Sr2HfSnO6 [Fm-3m] by revTPSS → calculated smallest direct gap 4.160 eV
Sr2AlNbO6 [P4/mmm] by LDA → calculated smallest direct gap 1.032 eV
cubic BaTiO3 [Pm-3m] by WC → calculated smallest direct gap 1.878 eV [expt.: band gap = 3.41 eV (thermal gap from high-temperature equilibrium conductivity (above 600 C), conductivity minimum vs PO2)]
CaCdF₄ [P4/mmm], constrained to the CaMgF₄ lattice by HSE06@PBE → calculated smallest direct gap 6.839 eV
Ba₂ZrTiO₆ [Pmm2], pressure: 12 GPa by PBEsol → calculated smallest direct gap 2.588 eV
La₂YAlO₆ [P4/mmm] by PBE → calculated smallest direct gap 1.800 eV
Ca₂WTeO₈ [I-4], -3% biaxial strain parallel to (100) by HSE06@PBE → calculated smallest direct gap 4.763 eV
LuYAl₂O₆ [I-42m] by PBE0 → calculated smallest direct gap 6.218 eV
KRbSn₂O₃ [R-3m], -0.8% biaxial strain parallel to (0001) by PBE → calculated smallest direct gap 0.870 eV
SnMgO2 [P21/m], -1.5% biaxial strain in the (001) plane by PBE0@PBE → calculated smallest direct gap 3.746 eV
GeSi3O8 [Immm], +1.5% biaxial strain in the (001) plane by HSE06@PBE → calculated smallest direct gap 5.525 eV
zinc-blende ScN [F-43m] by rSCAN → calculated smallest direct gap 2.812 eV [expt.: ScN (rock-salt, Fm-3m): smallest direct gap = 2.1 eV]
LiGeTaO₅ [C2/c], -1.2% uniaxial strain parallel to [010] by HSE06@PBE → calculated smallest direct gap 5.770 eV
LiBSiO₄ [I-4] by PBE → calculated smallest direct gap 6.899 eV
rock-salt NaF [Fm-3m] by HSEsol → calculated smallest direct gap 8.567 eV [expt.: band gap = 11.5 eV]
Ba₂SrTi₃O₉ [Pmm2] by PBE (remark: doubtful: the cell's symmetry or starting geometry may have kept it from a lower structure) → calculated smallest direct gap 2.412 eV